With PBE, we obtain for GaInZn3O6 [R3m] (remark: doubtful: the differences between the cells may be largely numerical noise or rounding) an electron effective mass of 0.17 electron masses. Measurements on GaInZn3O6 (R-3m) find an electron mass of 0.2 m_e (Seebeck coefficient against carrier density).